Calculated properties

Within r2SCAN, the (010) surface of Co1 Cr1 P2 [P2$_{1}$/m, monoclinic] (6.1-Å-thick slab) is found to have a density of states within about 0.2 eV of the Fermi level of 0.527 states/eV per atom, a spin polarisation near the Fermi level of -9.25 % and a largest spin moment on one atom of 2.319 μB.
Ru2 Sn1 U2 [P4/mbm, tetragonal] was studied in r2SCAN+SOC, where its density of states within about 0.2 eV of the Fermi level equals 1.770 states/eV per atom.
Experimentally, FeAl (Pm-3m) has an ordered moment of 0 μB (for Fe). iron monoaluminide (FeAl) [Imma, orthorhombic] was studied in r2SCAN, where its density of states within about 0.2 eV of the Fermi level equals 0.550 states/eV per atom, its mean Fermi velocity equals 3.983 10⁵ m/s, its spin polarisation near the Fermi level equals -52.29 % and its largest spin moment on one atom equals 2.416 μB.
The (10$\bar{1}$0) surface of Al1 C1 Cr1 Ta1 [P6$_{3}$mc, hexagonal] (10.3-Å-thick slab) was studied in AM05, where its density of states within about 0.2 eV of the Fermi level equals 0.773 states/eV per atom, its spin polarisation near the Fermi level equals 7.10 % and its largest spin moment on one atom equals 2.950 μB.
The (100) surface of Mo10 W1 [C2/m, monoclinic] (14.3-Å-thick slab) was studied in HSE06, where its density of states within about 0.2 eV of the Fermi level equals 0.508 states/eV per atom.
Within LDA, a (10-10) film of Zr2CoGa3 (about 9 Å thick (on the ordered crystal's own axes), with Al for the outermost Ga) is found to have a density of states within about 0.2 eV of the Fermi level of 0.902 states/eV per atom.
The (110) surface of Cu1 In3 [P2$_{1}$/m, monoclinic] (7.1-Å-thick slab) was studied in LDA (remark: doubtful), where its density of states within about 0.2 eV of the Fermi level equals 0.390 states/eV per atom.
Within PBEsol, the (001) surface of N1 O1 Sc2 [C2/c, monoclinic] (8.9-Å-thick slab) is found to have a density of states within about 0.2 eV of the Fermi level of 0.257 states/eV per atom.
A (110) surface slab of cerium dicarbide (CeC$_{2}$) (thickness ~10 Å, La replacing the outermost Ce atoms) was studied in PBEsol, where its density of states within about 0.2 eV of the Fermi level equals 0.859 states/eV per atom.
Within HSE06, the (110) surface of NbMo2 [I4/mmm] (13.4 Å film) is found to have a density of states within about 0.2 eV of the Fermi level of 0.547 states/eV per atom.
Within PBEsol, the (110) surface of Au4 Si1 [I$\bar{4}$2m, tetragonal] (15.9-Å-thick slab) is found to have a density of states within about 0.2 eV of the Fermi level of 0.159 states/eV per atom.
Nb3MoRu2 [Cmmm] was studied in HISS, where its density of states within about 0.2 eV of the Fermi level equals 0.331 states/eV per atom.